Calculated properties

[DFT (LDA)] HP3-silicon disulfide, under biaxial strain of -1.5% in the (001) plane (remark: without LO-TO splitting): highest phonon wavenumber at q = 0 (without LO–TO splitting) = 544 1/cm [measured: unstrained SiS2 (bulk chain structure of edge-sharing tetrahedra, Ibam): highest zone-centre phonon = 630 cm⁻¹ (Raman)]
[DFT (PBEsol)] MnNiF4 [No. 65], under biaxial strain of +1% in the (001) plane: largest local magnetic moment (spin contribution) = 4.428 μB, E_strain = 0.707 meV atom⁻¹, average in-plane stress (tensile positive) = 1.413 GPa
[mBJ] manganese(II) iodide [No. 12] (remark: doubtful): CBM effective mass = 1.56 m_e
[DFT (PBEsol)] Ge3HfO8 [P2/m]: V/N = 10.2 Å3/atom